Q: What does HSE06@PBE give for K2NiF4-type PbBa2O4 (at a pressure of 20 GPa)?
A: The calculated band gap is 2.88 eV.
Experimentally, PbBa2O4 (I4/mmm) at ambient pressure has a band gap of 1.45 eV (powder, diffuse reflectance).

Q: What does r2SCAN give for an atomically thin sheet of GaSe (uniaxial strain of +0.5% parallel to the shortest primitive vector)?
A: The calculated band gap is 2.44 eV.

Task: estimate the PBEsol result for 27R-SiC (+4.5% strain along [0001], no Poisson relaxation).
Answer: calculated band gap 1.72 eV
Experiment gives unstrained SiC (4H, P63mc) a band gap of 3.26 eV (300 K).

Q: What does r2SCAN give for Cd2SO (space group P4/mmm) (+1% biaxial strain in the (110) plane)?
A: The calculated band gap is 0.54 eV.